DFT results

With PBEsol, we obtain for the (001) surface of ScNiP (Pnma) (14.0 Å film) a density of states within about 0.2 eV of the Fermi energy of 0.454 states/eV per atom.
Calculations on monoclinic cobalt ditelluride (C2/m, No. 12) with SevenNet-0 (machine-learned potential) yield a volume of 22 Å3/atom. In experiments on CoTe2 (Pnnm), the volume is 21.60 Å³/atom (diffraction).
Calculations on monoclinic GaAlSSe2 (Cc, No. 9) with MS2 (remark: doubtful: it includes the strain energy of another functional's geometry) yield an E_f of -0.8 eV atom⁻¹.
Calculations on the tetragonal Na2InGaSe4(100) surface (I-4, No. 82) (d_slab = 13.4 Å) with r2SCAN yield a surface formation energy of 0.4 J/m2.
Calculations on the trigonal MgCd2S3(10-10) surface (P-3m1, No. 164) (d_slab = 9.8 Å) with PBEsol yield a VBM depth below vacuum of 5.1 eV.
With HSEsol, we obtain for the trigonal Mg2HgZnS4(11-20) surface (P3m1, No. 156) (d_slab = 4.0 Å) a CBM depth below vacuum of 3.4 eV.
Calculations on rhombohedral TiNb3Co7Cu (R3m, No. 160) with HSE12s yield a density of states within about 0.4 eV of the Fermi energy of 0.551 states/eV per atom.
With v2-sregTM, we obtain for the Ca_Fe defect (site 1 of 2) in orthorhombic triiron tetraoxide (Amm2, No. 38) (site fraction 1/18) a spin polarization around the Fermi energy of -1.10 %, a total spin magnetic moment of the cell of 4.552 Bohr magnetons and a largest atomic spin magnetic moment of 3.800 Bohr magnetons.
With PBEsol, we obtain for SrMg2F6 (P-31m) a B_0 of 72 GPa.
Calculations on the As_Te defect (site 1 of 5) in tetragonal Pb6SnSe2Te5 (I4mm, No. 107) (doped with 4% arsenic) with HSE06 yield a calculated energy separation between the highest filled and lowest empty states of 0.000 eV.
Calculations on the Hf_Ti defect (site 3 of 3) in monoclinic Ti5CrN6 (C2/m, No. 12) (site fraction 1/15) with PBEsol (remark: not the ground state) yield a density of states within about 0.4 eV of the Fermi energy of 0.488 states/eV per atom, a spin polarization around the Fermi energy of 12.86 %, a total spin magnetic moment of the cell of 6.026 Bohr magnetons and a largest atomic spin magnetic moment of 1.828 Bohr magnetons.
Calculations on a neutral F vacancy (site 1 of 3) in RbBeF3 (P212121) (40-atom cell) with PBEsol yield a total spin magnetic moment of the cell of 1 Bohr magnetons and a largest atomic spin magnetic moment of 0.050 Bohr magnetons.
With AK13, we obtain for the Ti_Sc defect in 3R-ScCuO2 (site fraction 1/13) a total spin magnetic moment of the cell of 1 Bohr magnetons and a largest atomic spin magnetic moment of 0.914 Bohr magnetons.
With r2SCAN+D3(BJ), we obtain for a sheet of monoclinic TaSn2Se6 (C2/m, No. 12) (1L) an E_f of -0.5 eV atom⁻¹.
With PBEsol, we obtain for a (100) film of V2WSi2 (~10 Å thick, indexed on the ordered crystal's axes, outermost V replaced by Ta) a calculated electronic band gap of 0.0 eV.
Calculations on the orthorhombic ordered LaP0.8As0.2(001) surface (Immm, No. 71) (d_slab = 10.6 Å) with HSE06 yield a calculated electronic band gap of 0.0 eV.
With HSE06, we obtain for the tetragonal YAgSe2(001) surface (P-421m, No. 113) (d_slab = 12.8 Å) an average nearest-neighbour interatomic distance of 2.728 Å, a film thickness t from the outermost nuclear positions of 11.04 Å and a shortest interatomic distance of 2.699 Å.
Calculations on monoclinic La5Ir2O12 (C2/m, No. 12) with r2SCAN yield a unit-cell parameter a of 12.87 Å, a lattice parameter b of 6.214 Å and a unit cell dimension c of 7.653 Å.
Calculations on the orthorhombic RbKPtTe2(100) surface (Imm2, No. 44) (d_slab = 6.0 Å) with r2SCAN yield an average nearest-neighbour interatomic distance of 2.940 Å, a film thickness t from the outermost nuclear positions of 4.624 Å and a shortest interatomic distance of 2.530 Å.
Calculations on a neutral Al interstitial in Al4NPAs2 (Pmm2) (32-atom cell) with HSE06 yield a density of states within about 0.4 eV of the Fermi energy of 0.112 states/eV per atom.
Calculations on the neutral Vac_Ta defect in orthorhombic Ag3TaSe2Te2 (Cmm2, No. 35) (32 atoms/cell) with r2SCAN yield an average outward movement of the atoms coordinating the defect site of 0.018 Å and a displacement d_max of the most displaced host atom of 0.240 Å.
Calculations on Pb substituting for Sc in a sheet of Sc2Se3 (1 in 14) with r2SCAN yield a unit-cell parameter a of 3.898 Å, a thickness between the outermost atoms of 6.380 Å, a mean dopant–neighbour distance over the 6 closest atoms of 3.001 Å and a ΔA_atom/A_atom of 1.028 %.
With r2SCAN, we obtain for the rhombohedral Pb3CdSnS5(11-20) surface (R3m, No. 160) (d_slab = 4.1 Å) a VBM depth below vacuum of 5.1 eV.
Calculations on the neutral Vac_Ir defect in tetragonal Ba2Ir2SnSi (P4mm, No. 99) (24 atoms/cell) with HSE06 yield a density of states within about 0.4 eV of the Fermi energy of 0.475 states/eV per atom.